Computed values

According to PBE+D3(BJ), Ti₂S₃Se (P3m1, no. 156) has a DOS near E_F (about ±0.2 eV) of 0.219 states/eV per atom, a VRH shear modulus G of 33.02 GPa, a VRH Young's modulus of 79.05 GPa, a C11 of 136.9 GPa, a C12 of 27.61 GPa and a C13 of 13.19 GPa.

At the DFT-PBE level, ZrH (P4₂/mmc, no. 131) (in the TiH lattice) shows an average nearest-neighbor distance of 1.869 angstrom and an avg. NN distance at the Zr site (4 neighbors) of 1.869 angstrom.

At the DFT-PBEsol level, HfVTi2O8 (Cmmm) (+1.6% uniaxial strain along [100]) shows a net magnetic moment μ of 0.08 μ_B/atom.

According to SevenNet-l3i5 (machine-learned potential), Al₄CuNi₃ (R3̄m, no. 166) (under biaxial strain of -2% in the (0001) plane) has a volume per atom of 12.0 Å³ per atom.

As measured, RuB2 (Pmmn) has a volume of 8.97 Å³/atom (diffraction). At the DFT-PBE level, orthorhombic RuB₂ shows a volume per atom of 9.1 Å³ per atom.

According to EAM (force field), TiCu (R-3m) (remark: doubtful: it relaxed to a cell whose proportions differ from the given one's by over 8%) has an incompressibility of 90 GPa.

At the SevenNet-0 (machine-learned potential) level, Co₈Nb₂MoTi (P3m1, no. 156) shows an enthalpy of formation of -0.20 eV atom⁻¹.

According to PET-OMat-S (machine-learned potential), GaMnY (P4/nmm, no. 129) (remark: without LO-TO splitting) has a maximum zone-center phonon frequency (no LO-TO splitting) of 218 cm-1.